Simulation summary

compound & space group & theory & modulus of rigidity [GPa] & Young's modulus E [GPa] & Poisson's coefficient ν & crystallographic density D$_x$ [g cm⁻³] & bulk modulus of elasticity [GPa] & universal anisotropy index A^U & observed \\
\hline
Mg$_6$PtSn$_2$ & Immm & r2SCAN meta-GGA & 19.2 & 51.1 & 0.33 & 4.45 & 50.5 & 0.44 & - \\
strontium orthostannate & Pbam & r2SCAN meta-GGA & 57.4 & 148 & 0.29 & 5.73 & 116 & 0.33 & Sr2SnO4 (I4/mmm): bulk modulus = 122 GPa (powder, synchrotron XRD in a diamond anvil cell) \\
CrFeRh$_2$ & Pmmm & r2SCAN meta-GGA & 116 & 293 & 0.26 & 9.83 & 203 & 0.88 & - \\
BrCY & C2/m & r2SCAN+rVV10 & 18.4 & 46.7 & 0.27 & 4.67 & 30.8 & 2.7 & - \\
V6WSi & Pm-3 & r2SCAN meta-GGA & 83.9 & 222 & 0.32 & 7.98 & 210 & 0.00 & - \\
ErHg & Pm$\bar{3}$m & r2SCAN meta-GGA & 31.6 & 83.6 & 0.32 & 12.5 & 78.5 & 0.67 & - \\
Rh$_3$Y$_2$Zn & R$\bar{3}$m & r2SCAN meta-GGA & 45.9 & 124 & 0.35 & 8.68 & 139 & 1.1 & - \\
YIr4Sn6 & I-42m & r2SCAN meta-GGA & 60.9 & 159 & 0.31 & 11 & 137 & 0.31 & - \\
Ti$_7$Zn$_3$ & C2/m & r2SCAN meta-GGA & 52.1 & 134 & 0.29 & 5.48 & 104 & 1.4 & - \\
sodium aluminium diphosphate & P2$_1$/c & r2SCAN meta-GGA & 64.1 & 158 & 0.23 & 3.10 & 96.0 & 0.36 & NaAlP2O7 (phase not stated): density = 3.103 g/cm³ (monoclinic, X-ray density) \\
Y4SnPTe2 & P2/m & r2SCAN+rVV10 & 43.2 & 107 & 0.24 & 5.69 & 68.2 & 0.91 & - \\
Mn$_5$NbV$_4$ & P4/mmm & r2SCAN meta-GGA & 79.2 & 190 & 0.20 & 6.90 & 104 & 0.04 & - \\